Formula; Space group; lab value; Theory; Cell volume per atom [Å3/atom]
SnPtS2Se2; Pm; -; SevenNet-l3i5+D3(BJ) (machine-learned potential); 21.2
Pb4Te3Se; Pm-3m; -; r2SCAN; 33.6
CuPt-ordered InGaSb2; -; -; PBEsol; 31.4
hafnium germanate (HfGeO4); F222; HfGeO4 (I41/a): volume 10.34 Å³/atom (diffraction); MACE-MPA-0 (machine-learned potential); 12.6